Calculated properties

optB88-vdW gives triclinic La7Pt28Al19Sn2 (P1) (two widely spaced dopants) a density of states within about 0.4 eV of the Fermi level of 0.310 states/eV per atom. MACE-MPA-0 (machine-learned potential) gives tetragonal IrRhCo2Al4 (P4/mmm) an elastic Debye temperature of 508.8 K. PBEsol predicts that cubic VRhSb (F-43m) has a lattice constant a of 6.001 Å, a density of 8.471 g/cm³, a mean distance to the nearest neighbour of 2.599 Å and a shortest distance between two atoms of 2.599 Å. PBEsol predicts that the hexagonal Hf2TiAl3(10-10) surface (P63/mmc) (thickness t = 4.6 Å) has a work function of 3.98 eV. SOGGA predicts that the triclinic RuP3(001) surface (P-1) (thickness t = 3.6 Å) (remark: doubtful: it includes the strain energy of another functional's geometry) has a surface energy of 1.61 J/m². r2SCAN predicts that the rhombohedral BaPdGe2(11-20) surface (R-3m) (thickness t = 8.6 Å) has a mean distance to the nearest neighbour of 2.756 Å, a distance between the film's outermost nuclei of 6.930 Å and a shortest distance between two atoms of 2.514 Å. r2SCAN predicts that a substitutional N impurity at the O site (NO) in cubic BNbO4 (F-43m) (on 1 of 16 sublattice sites) has a lattice constant a of 7.603 Å, a mean distance from the doped site to its nearest neighbour of 1.503 Å and a change in volume per atom of 0.219 %. HSE06 predicts that a neutral vacant As site (VAs) in monoclinic MoPAs (C2/m) (36-atom simulation cell) has a density of states within about 0.4 eV of the Fermi level of 0.288 states/eV per atom. PBEsol predicts that a substitutional Mn impurity at the Ti site (MnTi) (site 1 of 2) in monoclinic CrTiHfN3 (Cm) (on 1 of 6 sublattice sites) has a density of states within about 0.4 eV of the Fermi level of 0.396 states/eV per atom, a spin polarisation near the Fermi level of -15.52 %, a net spin moment of the cell of 13.94 μB and a largest spin moment on one atom of 2.614 μB. r2SCAN gives tetragonal ordered Na0.5Li2.5TeF (I4/mmm) a calculated band gap of 3.44 eV. r2SCAN predicts that a substitutional Al impurity at the In site (AlIn) (site 3 of 4) in rhombohedral In3N2P (R3) (on 1 of 12 sublattice sites) has a lattice constant a of 6.439 Å, a lattice constant c of 18.00 Å, a mean distance from the doped site to its 4 nearest neighbours of 2.002 Å and a change in volume per atom of -3.466 %. HSE06 predicts that a neutral Ar interstitial in SrZnB2O5 (C2) (27-atom cell, from the pure elements) (remark: doubtful: it includes the strain energy of another functional's geometry) has a formation energy of 3.21 eV. r2SCAN predicts that a substitutional Mo impurity at the Ca site (MoCa) in rhombohedral CaSnO3 (calcium metastannate) (R-3) (on 1 of 8 sublattice sites) (remark: doubtful: the moment doesn't fit the electron count, so bands are partly filled on this k-mesh) has a net spin moment of the cell of 2.963 μB and a largest spin moment on one atom of 2.001 μB. LDA predicts that a (001) surface slab of Cr2ZrS4 (roughly 11 angstroms thick, using the ordered phase's crystallographic axes, outermost sulfur atoms replaced by tellurium) has a work function of 4.73 eV. MACE-MPA-0 (machine-learned potential) predicts that orthorhombic IrB2 (iridium diboride) (Pmmn) (remark: doubtful: it relaxed to a cell whose proportions differ from the given one's by over 8%) has a lowest optical phonon at the zone centre (negative if imaginary) of 114.5 cm⁻¹. PET-OMat-S (machine-learned potential) gives orthorhombic ordered Hf4AuSi0.5Ge0.5C2 (Imm2) a shear modulus (Hill average) of 77.04 GPa, a Young's modulus (Hill average) of 198.2 GPa, a highest zone-centre vibration of the computed cell of 599.5 cm⁻¹, an energy of mixing from Hf4AuGeC2 and Hf4AuSiC2 in the P-6m2 structure of 1.607 meV/atom, a Poisson's ratio (Hill average) of 0.286 and a longitudinal speed of sound in a polycrystal of 4.508 km/s. PBEsol gives the monoclinic ordered In0.5Ga0.5Bi(110) surface (C2/m) (thickness t = 4.3 Å) a mean distance to the nearest neighbour of 2.827 Å, a distance between the film's outermost nuclei of 3.691 Å and a shortest distance between two atoms of 2.775 Å. r2SCAN predicts that a substitutional S impurity at the O site (SO) (site 2 of 6) in monoclinic Ca4LaB3O10 (Cm) (10% S doping) has a calculated widest gap near the Fermi level of 3.850 eV and a calculated gap between filled and empty levels of 3.850 eV. AM05 predicts that KRbCa2As2 (P4mm) has an electron effective mass of 0.22 electron masses. v2-sregTM gives a substitutional Mg impurity at the Ti site (MgTi) (13-fold site) in tetragonal Ti3FeIr2 (P4/mmm) (8.33% Mg doping) a density of states within about 0.4 eV of the Fermi level of 0.696 states/eV per atom. PBEsol predicts that Ca2O2Cl3 (C2/m) has a density of states within about 0.2 eV of the Fermi level of 0.610 states/eV per atom, a shear modulus (Hill average) of 9.38 GPa, a Young's modulus (Hill average) of 23.90 GPa, a Poisson's ratio (Hill average) of 0.274, a longitudinal speed of sound in a polycrystal of 3.550 km/s and a transverse speed of sound in a polycrystal of 1.980 km/s. r2SCAN gives monoclinic Fe6IrSn (C2/m) a magnetic moment of 2.19 μB per atom. SevenNet-l3i5 (machine-learned potential) predicts that the monoclinic Bi3GaO6(001) surface (P21/c) (thickness t = 4.1 Å) (remark: doubtful: the cell's symmetry or starting geometry may have kept it from a lower structure) has a surface energy of 0.68 J/m². TPSS predicts that Ca2ZrPt3Ge4 (P-4m2) has a density of states within about 0.4 eV of the Fermi level of 0.453 states/eV per atom. r2SCAN predicts that inverse spinel nickel gallium oxide (Imma) (remark: not the ground state) has a lattice constant a of 5.782 Å, a lattice constant b of 5.905 Å and a lattice constant c of 8.248 Å. PBEsol gives orthorhombic LaCuS2 (Pnma) a volume of 22.5 Å³ per atom. In the lab, LaCuS2 (P21/c) shows a volume of 20.70 Å³/atom (diffraction). r2SCAN+SOC predicts that a neutral vacant Al site (VAl) in orthorhombic LuAlSi (Cmcm) (36-atom simulation cell) has a density of states within about 0.4 eV of the Fermi level of 0.310 states/eV per atom. SevenNet-l3i5 (machine-learned potential) predicts that tetragonal PdCu2Au4 (P4/mmm) has a volume of 17.2 Å³ per atom. HSE06 predicts that the tetragonal CaRhN(110) surface (P4/mmm) (thickness t = 5.0 Å) has a calculated band gap of 0.00 eV. r2SCAN predicts that a substitutional Sn impurity at the As site (SnAs) in rhombohedral Pb2AsI (R3m) (on 1 of 7 sublattice sites) has a density of states within about 0.4 eV of the Fermi level of 0.123 states/eV per atom. PET-MAD-S 1.6 (machine-learned potential) predicts that a substitutional Cd impurity at the Hg site (CdHg) (2-fold site) in triclinic Hg2OCl (P-1) (on 1 of 16 sublattice sites) has a substitution energy of -1.17 eV. HSE06+D3 predicts that a 2D form of orthorhombic ordered W0.5Mo0.5S1.5Se0.5 (Pmc21) (3L) has a cleavage energy of 0.39 J/m².